Calculated properties

PET-MAD-S 1.6 (machine-learned potential) predicts that Rb₂LuScS₄ in P3̄m1 has a softest optical mode frequency at q = 0 (negative if unstable) of 43.58 cm⁻¹. DFT (r2SCAN) predicts that HgTe in F-43m (at 2 GPa) has a volume per atom of 34.0 Å³/atom. In experiments on HgTe (F-43m) at ambient pressure, the volume is 33.50 Å³/atom (diffraction).